Computed values

When LiCoF4 (P21/c) is measured, the volume is 10.61 Å³/atom (diffraction). Calculations on LiCoF4 (P21/c) with AM05 (remark: not the ground state) yield a mean atomic volume of 11.0 Å^3/atom.